{"compound": "Rh₂Au₂CTe", "space_group": "P4mm", "method": "rev-vdW-DF2", "remark": "doubtful", "density of states within about 0.2 eV of the Fermi level [states/eV per atom]": 0.434}
{"compound": "Sr2ScNbO6", "space_group": "I4/m", "method": "r2SCAN", "remark": "doubtful", "hole mass (harmonic mean over directions) [m_e]": 2.085}
{"compound": "rock-salt niobium carbide", "method": "PBEsol", "elastic constant C44 [GPa]": 177.2, "Poisson's ratio (Hill average)": 0.225, "longitudinal speed of sound in a polycrystal [km/s]": 8.839, "transverse speed of sound in a polycrystal [km/s]": 5.265, "elastic Debye temperature [K]": 776.1, "expt.": "C44 = 150 GPa (rock salt, single crystal), Poisson's ratio = 0.21 (fcc), Debye temperature = 740 K (NaCl type, from elastic constants)"}
{"compound": "Ca₄Ni₃F₁₄", "space_group": "P6̄2m", "method": "r2SCAN", "net moment [μB per atom]": 0.10}
{"compound": "Hf₃ZrO₈", "space_group": "Pmm2", "system": "uniaxial strain ∥ [010]: +3%", "method": "HSE06@PBE", "calculated band gap [eV]": 6.21}
{"compound": "HfTiV₂O₈", "space_group": "Cm", "method": "r2SCAN", "remark": "doubtful", "hole mass (harmonic mean over directions) [m_e]": 5.036}
{"compound": "AlB₄N₃As₂", "space_group": "Cm", "method": "r2SCAN+D3(BJ)", "lattice constant a [Å]": 7.973, "lattice constant b [Å]": 6.997, "lattice constant c [Å]": 5.021, "density [g/cm³]": 3.267, "mean distance to the nearest neighbour [Å]": 1.589, "β of the conventional cell [°]": 108.0}
{"compound": "ScInN₂", "space_group": "Imma", "method": "PBE", "mean electron mass [electron masses]": 0.13}
{"compound": "MgZnO₂", "space_group": "R3m", "method": "PBEsol", "lowest optical phonon at the zone centre (negative if imaginary) [cm⁻¹]": 76.57, "mean electronic relative permittivity": 3.912, "long-wavelength refractive index (mean over directions)": 1.978}
{"compound": "lanthanum scandate (LaScO₃)", "space_group": "P3m1", "system": "cell parameters taken from LaYO₃", "method": "GW (G0W0 from PBE)", "calculated band gap [eV]": 5.12, "expt.": "unstrained LaScO3 (Pnma): band gap = 6.0 eV (onset of optical conductivity)"}
{"compound": "HfZrSnS6", "space_group": "P3m1", "system": "-2% biaxial strain in the (0001) plane", "method": "HSE06@PBE", "calculated band gap [eV]": 1.64}
{"compound": "V₃Se₄", "space_group": "C2/m", "method": "PBEsol", "lattice constant a [Å]": 13.07, "lattice constant b [Å]": 3.342, "lattice constant c [Å]": 6.093, "density [g/cm³]": 6.484, "mean distance to the nearest neighbour [Å]": 2.462, "β of the conventional cell [°]": 115.6, "expt.": "a = 13.247, b = 3.463, c = 6.204 Å (single crystal, single-crystal structure refinement, on the paper's own axes)"}
{"compound": "InGaAlSb₃", "space_group": "Imm2", "system": "under biaxial strain of +1% in the (100) plane", "method": "PBE", "volume [Å³ per atom]": 32.6}
{"compound": "GaAl2N3", "space_group": "P63mc", "method": "LDA", "energy relative to the P3m1 order with 33% unlike pairs [meV/atom]": 0.057}
{"compound": "Li3PbGaTe4", "space_group": "P-43m", "method": "PBEsol", "lowest optical phonon at the zone centre (negative if imaginary) [cm⁻¹]": 26.72}
{"compound": "HCdOBr", "space_group": "P6₃mc", "method": "PBE", "remark": "without LO-TO splitting", "top optical phonon [cm⁻¹]": 3619}